Computed values

When Mn3Fe2Si3 (P63/mcm) is calculated with r2SCAN, the volume is 12.2 Å³ per atom.

When Th₃CoPd₂ (Cmcm) (non-spin-polarized) is calculated with r2SCAN, the volume is 23.4 Å³ per atom.

When ScHf2Sb (P42/mmc) is calculated with r2SCAN, the volume is 21.7 Å³ per atom.

When inverse spinel zinc orthostannate (P4₁22) is calculated with r2SCAN+rVV10, the volume is 11.5 Å³ per atom.

When SnNb₅Se₈ (C2/m) is calculated with r2SCAN, the volume is 21.0 Å³ per atom.

When ytterbium(II) bromide (Fm3̄m) is calculated with r2SCAN, the volume is 30.1 Å³ per atom. When YbBr2 (Pnnm) is measured, the volume is 33.46 Å³/atom (diffraction).

When Sc₆OsTe₂ (P6̄2m) is calculated with r2SCAN, the volume is 22.2 Å³ per atom. Measurements on it find a volume of 21.63 Å³/atom (diffraction).

We ran r2SCAN on Cd₄OS₃ (P4̄3m) and found that its volume is 22.8 Å³ per atom.